DFT results

With r2SCAN, we obtain for Ga3Ge2O14SbSr3 [P321] a heat of formation of -2.38 eV/atom.
With r2SCAN, we obtain for AgGaZr [I4mm] an ab-plane ρ × λ of 14.05 10⁻¹⁶ Ω m² and a product of resistivity and electron mean free path along the c direction of 24.49 10⁻¹⁶ Ω m².
With r2SCAN, we obtain for BaC2IrRh [I-4m2] (remark: doubtful) a product of resistivity and electron mean free path along the c direction of 26.21 10⁻¹⁶ Ω m².
Calculations on GeMo2 [P-3m1] with r2SCAN yield a DOS within ~0.2 eV of EF of 0.721 states/eV per atom, an average Fermi velocity of 5.795 10⁵ m/s, an orientationally averaged unscreened plasma frequency of 7.250 eV, an ab-plane unscreened plasma frequency of 6.848 eV, a bare c-axis plasma frequency ωp,c of 7.994 eV and a (ρλ)_avg over directions of 6.328 10⁻¹⁶ Ω m².
Calculations on ScAsS4 [P-1] with r²SCAN+D3(BJ)-ATM (remark: doubtful) yield a hole effective mass mh* harmonically averaged over directions of 1.581 m₀.
Calculations on O4ScTa [I-4m2] with MACE-MPA-0 (machine-learned potential) yield a C44 of 40.73 GPa, a ν_VRH of 0.349, a polycrystalline P-wave velocity of 6.346 km/s, a shear sound speed (polycrystalline) of 3.058 km/s and a θD^el of 429.7 K.
Calculations on Cd2S2Te3Zn3 [R3m] (pressure: 1 GPa) with PBEsol yield a volume of 26.1 Å³/atom.
Calculations on F2MgSr [R-3m] with r2SCAN yield a DOS within ~0.2 eV of EF of 0.273 states/eV per atom and an average Fermi velocity of 5.518 10⁵ m/s.
With r2SCAN, we obtain for Ti6In2P [P-62m] a calculated band-gap energy of 0.00 eV.
With r²SCAN+D3(BJ), we obtain for HfLi2Se5Sr2 [C2/m] a volume of 23.9 Å³/atom.
Calculations on C4Si2TiV [Pm] with r2SCAN yield a mass per unit volume of 3.736 g cm⁻³, a mean NN distance of 1.911 Å, a cell parameter a of 4.448 Å, a b lattice parameter of 3.137 Å, a cell length c of 6.468 Å and an angle β between the conventional lattice vectors a and c of 90.22 deg.
Calculations on CoCuPd8 [Cmmm] with PBEsol yield a volume of 13.9 Å³/atom.
With LDA, we obtain for Ni3Sn4 [C2/m] (remark: without LO-TO splitting) a top zone-centre optical mode of 248 1/cm.
With HSE06, we obtain for Hf2O8RuTi [Cmmm] (with the lattice vectors of Hf2ZrTiO8) a mean NN distance of 2.005 Å and an average distance from the Ru site to its 6 nearest neighbors of 2.032 Å.
With PET-OMat-S (machine-learned potential), we obtain for AuCuZr2 [Pmm2] a heat of formation of -0.31 eV/atom.
Calculations on tetragonal GeP [I4mm] with PET-OMAD-S (machine-learned potential) yield a bulk modulus K of 80 GPa.
Calculations on BaPbTe2 [R3m] with PET-MAD-S 1.6 (machine-learned potential) yield a C44 of 24.02 GPa, a ν_VRH of 0.273, a polycrystalline P-wave velocity of 3.003 km/s, a shear sound speed (polycrystalline) of 1.677 km/s and a θD^el of 163.8 K.
With AM05, we obtain for Cu2Sn2AsBiSb2 [C2] a calculated band-gap energy of 0.00 eV.
With PET-OMAD-S (machine-learned potential), we obtain for Ga2STe2 [Imm2] a directionally averaged lattice thermal conductivity κL at room temperature of 3.963 W/(m K) and a directionally averaged lattice thermal conductivity at room temperature without isotope scattering of 4.035 W/(m K).
Calculations on AgAu5Pt2 [I4/mmm] with r²SCAN+rVV10 yield a DOS within ~0.2 eV of EF of 0.391 states/eV per atom.
Calculations on Ba2In4O9Sr [R32] with DD-r²SCANH yield a calculated band-gap energy of 4.07 eV.
With SG4, we obtain for Ba5CaMg3Sr3 [Cmm2] a DOS within ~0.4 eV of EF of 1.232 states/eV per atom and a mixing energy relative to Ba2SrMg and Ca2SrMg in the P4/mmm structure of 4.117 meV/atom.
Calculations on BrCl3PdTl2 [Amm2] with r2SCAN yield a maximum first-shell bond length around chlorine of 2.333 Å.
With CAM-B3LYP, we obtain for O2RbSc [P63/mmc] (-1% strain applied along the [1-100] axis) a volume of 14.6 Å³/atom. Measurements on unstrained O2RbSc (P63/mmc) find a volume of 14.63 Å³/atom (diffraction).
Calculations on Si3Sn [P-3m1] (pressure: 4.5 GPa) with r2SCAN yield a volume change of -5.101 %.
Calculations on HgW8 [I4/mmm] (+2.4% strain applied along the [001] axis) with PBEsol yield a calculated band-gap energy of 0.00 eV.
Calculations on Ge6ScZr2 [P6/mmm] with r2SCAN yield a calculated band-gap energy of 0.00 eV.
With r2SCAN, we obtain for MgNiRuZr [F-43m] a volume of 15.5 Å³/atom.
With SG4, we obtain for V3Mo5 [P4/mmm] (-1.5% biaxial strain in the (001) plane, other dimensions held) a calculated band-gap energy of 0.00 eV.
Calculations on Ba3P2Sb2SrZn2 [Pm] with PET-OMat-S (machine-learned potential) yield a Hill shear modulus of 14.38 GPa, an E_VRH of 36.82 GPa, a ν_VRH of 0.281, a polycrystalline P-wave velocity of 3.200 km/s, a shear sound speed (polycrystalline) of 1.767 km/s and a θD^el of 181.4 K.
Calculations on AlAuTi [F-43m] with PBEsol (remark: doubtful: two programs disagree under PBEsol) yield a hole effective mass mh* harmonically averaged over directions of 1.805 m₀.
Calculations on AgAuPd [I4mm] with r2SCAN yield an ab-plane electron-phonon resistivity at room temperature of 2.356 uOhm cm, a ρph(300 K) along c of 2.751 uOhm cm, an electron-phonon coupling strength λ of 0.124 and a conduction-electron mean free path at room temperature of 43.17 nm.